DFT results

Formula	Space group	Case	Method	Calculated band gap [eV]	observed
Y2BaO4	Fd-3m, No. 227	-	r2SCAN meta-GGA	3.9	-
In2PdLaSi	Imm2, No. 44	-	HSEsol	0.0	-
K2PdO2	Cmc21	-	HSE06 hybrid DFT	3.3	-
LiLaTe2	P-3m1	-	PBEsol+D3(BJ)+SOC	0.9	-
InZn2N	P6_3/mmc, No. 194	at the lattice parameters of Mg2InN	HSE06 hybrid DFT	0.0	-
Ta2VC	P63/mmc	-	SCAN+rVV10	0.0	-
Heusler FeCo2Ge	Fm-3m	+1.6% uniaxial strain along [111]	HSE06 hybrid DFT	0.0	-
rutile SnO2	P42/mnm	-2.4% biaxial strain in the (100) plane	r²SCAN0	4.7	unstrained SnO2 (P42/mnm): band gap 3.6 eV (bulk)
V2CuC	R-3m	-	HISS	0.0	-
SrO3	Aea2, No. 41	under an applied pressure of 10 GPa	HSE06 hybrid DFT	4.7	-
hexagonal WSi2	P6222	+1% biaxial strain in the (10-10) plane	B3PW91	0.9	WSi2 (hexagonal, P6222): band gap 0.4 eV (film, resistivity vs temperature)
Ti4IrRh	P4/mmm	-	HSE06 hybrid DFT	0.0	-
zinc blende CdO	-	-	HSE06 hybrid DFT	1.0	CdO (rocksalt, Fm-3m): band gap 0.84 eV (300 K, indirect)
Cd3ZnMgTe5	P1, No. 1	-	HSE06 hybrid DFT	2.1	-
CuTa	P-6m2, No. 187	at the lattice parameters of TaAl	HSE12s+SOC	0.0	-
CdZnSSe	Pmc2_1, No. 26	-	HSE06 hybrid DFT	2.3	Cd0.5Zn0.5S0.5Se0.5 (wurtzite, P63mc): band gap 2.45 eV (film, 300 K, optical transmission)
Ru2LuB2	I4/mmm, No. 139	-	OFR2	0.0	-
Ba4PbO5	I4	-	r2SCAN meta-GGA	2.7	-
RhZr2Hf	P4/mmm, No. 123	-	HSE06 hybrid DFT	0.0	-
PtZrHfSe6	P3m1, No. 156	-	GGA-PBEsol	0.0	-
SnTi2Ca2SiO10	C2, No. 5	-	DSH	5.8	-
WCaO4	I4_1/a, No. 88	under uniaxial strain of +1% in the [001] direction	HSE06 hybrid DFT	5.8	-
Al2GaFe3	P4/mmm, No. 123	(001)-plane biaxial strain: -1.2%	PBEsol+DMFT	0.0	-
SnGe5	Imm2, No. 44	biaxially strained by +4.5% in the (010) plane, cell otherwise fixed	GGA-PBEsol	0.0	-